Simulation summary

With DFT (PBEsol), we obtain for α-cristobalite silicon(IV) oxide (P41212) a calculated direct band gap of 6.028 eV. In the lab, SiO2 (P42/mnm) shows an optical gap of 8.75 eV (single crystal, 290 K, optical absorption threshold).
Calculations on lead zirconate titanate 50/50 (Amm2) (-2% uniaxial strain along [100]) with SevenNet-l3i5 (machine-learned potential) (remark: doubtful: it relaxed to a cell whose proportions differ from the given one's by over 8%) yield a volume per atom of 14.7 Å^3/atom.
Calculations on ordered Ge0.5Si0.5O2 (C2221) with PET-OMAD-S (machine-learned potential) yield a volume per atom of 14.6 Å^3/atom.
With r2SCAN meta-GGA, we obtain for Ni2Pt4Ge3 (Amm2) a calculated band gap of 0.00 eV.
With r2SCAN+SOC, we obtain for a free-standing 2D crystal of Sc2SnTe4 an ionization energy of 5.29 eV.
With PBE+U, we obtain for Sn4Cu9Gd (I4/mcm) a highest spin moment of any atom of 6.950 μ_B.
Calculations on lithium niobite (P63/mmc) (-0.5% biaxial strain in the (0001) plane) with DFT (PBE) yield a strain energy of 0.944 meV atom⁻¹ and a mean in-plane stress σ∥ (positive = tensile) of -2.626 GPa.
Calculations on GaAlNi8La2 (P-6m2) with DFT (PBEsol) (remark: doubtful: the average over energy may be far from the value at the Fermi level itself, and can even change the other way) yield an electronic DOS in a window of about ±0.4 eV centered on the Fermi energy of 0.672 states/eV per atom.